Simulation summary

NbTi3N4(100) surface (space group I4/mmm) (film thickness 6.4 Å) was studied in PBE, where its density of states within about 0.2 eV of the Fermi level equals 0.445 states/eV per atom.
Al3InSc2N6(10-10) surface (space group P31m) (film thickness 4.9 Å) was studied in PBE, where its ionization potential equals 4.33 eV.
Within r2SCAN, a neutral Te-on-Se antisite (site 1 of 2) in a sheet of MoSeTe (periodic cell with 36 atoms) (remark: doubtful) is found to have an electron affinity of 4.94 eV.
Within PBE, NiPdGeSi(110) surface (space group Pmm2) (film thickness 7.1 Å) is found to have a mean distance to the nearest neighbour of 2.391 Å, a distance between the film's outermost nuclei of 5.052 Å and a shortest distance between two atoms of 2.302 Å.
A Ge dopant on an Al site (site 2 of 4) in Al4GaPSb4 (space group R3m) (substituted fraction x = 1/16) was studied in MACE-MPA-0 (machine-learned potential), where its substitution energy equals 0.94 eV.
ZrSnS4 (space group P2/m) was studied in PET-OMat-S+D3(BJ) (machine-learned potential) (remark: without LO-TO splitting), where its highest zone-center phonon frequency equals 332 cm⁻¹.
4H-carborundum(10-10) surface (film thickness: 10.7 Å, termination: H) was studied in WC, where its electron affinity equals 2.49 eV.
stannic selenide(11-20) surface (space group P6_222) (film thickness 10.0 Å) was studied in PBE+D3, where its work function equals 5.13 eV. In experiments on SnSe2 (1T (CdI2-type), P-3m1), the work function is 5.35 eV (film, (001) face, UPS).
ZnCdPF(11-20) surface (space group P-6m2) (film thickness 8.1 Å) was studied in PBEsol, where its surface energy equals 0.36 J/m².
Within PBE, Sr2LiGe3(010) surface (space group Pnnm) (film thickness 11.7 Å) is found to have a density of states within about 0.2 eV of the Fermi level of 0.182 states/eV per atom.
Within PET-OMat-S (machine-learned potential), a neutral Mg-on-Zn antisite in ZnCdMgO3 (space group Cm) (referenced to the elemental phases, 24 atoms per supercell, biaxial ε∥ = +1% in (11-20)) is found to have a formation energy of -2.78 eV.
ordered MoSe1.25Te0.75 (space group P3m1) was studied in PBE+D3(BJ), where its lattice constant a equals 3.358 Å and its lattice constant c equals 26.17 Å.
Sn2Ag3Ni3 (space group P-4m2) was studied in WC (remark: doubtful: it includes the strain energy of another functional's geometry), where its formation energy equals 0.03 eV per atom.
Within PBEsol, ordered PbS0.5Se0.5(100) surface (space group Pmn2_1) (film thickness 8.6 Å) is found to have an ionization potential of 4.55 eV.
The (100) surface of Sn2SSe (space group Pmn21) (6.2 Å film) was studied in PBEsol (remark: doubtful: it includes the strain energy of another functional's geometry), where its surface energy equals 0.46 J/m².
Within r2SCAN, Li substituting for Mn in a sheet of MnBr2 (25% Li) is found to have a calculated widest gap near the Fermi level of 2.293 eV and a calculated gap between filled and empty levels of 0.000 eV.